First-principles data

TaW2MoN4 [Amm2] by r2SCAN => average volume per atom 10 Å^3/atom
Lu<sub>2</sub>Sc<sub>4</sub>TaO<sub>12</sub> [P1, No. 1] by MACE-MPA-0 (machine-learned potential) => average volume per atom 12 Å^3/atom
Al2Ge2O7 [C2/m] by PBEsol => average volume per atom 11 Å^3/atom [expt.: Al2Ge2O7 (C2/c): volume 11.39 Å³/atom (diffraction)]
LiScSeTe [P3m1] by PET-MAD-S 1.6 (machine-learned potential) => average volume per atom 26 Å^3/atom
BaCaSiBi [Pmmm, No. 47] by PET-OMAD-S (machine-learned potential) => average volume per atom 30 Å^3/atom
NbPd2 [C2/m] by HSE06 => average volume per atom 15 Å^3/atom
Mg<sub>2</sub>WAu<sub>3</sub> [P4/mmm, No. 123] by MACE-MPA-0 (machine-learned potential) => average volume per atom 17 Å^3/atom
AlGaSrSe4 [P4/nbm] by r²SCAN+D3(BJ) => average volume per atom 26 Å^3/atom
ordered AlAs<sub>0.5</sub>Sb<sub>0.5</sub> [P3m1, No. 156] by PBEsol => average volume per atom 26 Å^3/atom
Cd5Se3Te2 [Imm2] by r2SCAN (remark: doubtful: two programs disagree under PBEsol) => average volume per atom 31 Å^3/atom
TiPdIn [P63/mmc] by SCAN+rVV10 => average volume per atom 17 Å^3/atom
Ag<sub>2</sub>HgSnS<sub>2</sub>Se<sub>2</sub> [Fmm2, No. 42] by r2SCAN => average volume per atom 26 Å^3/atom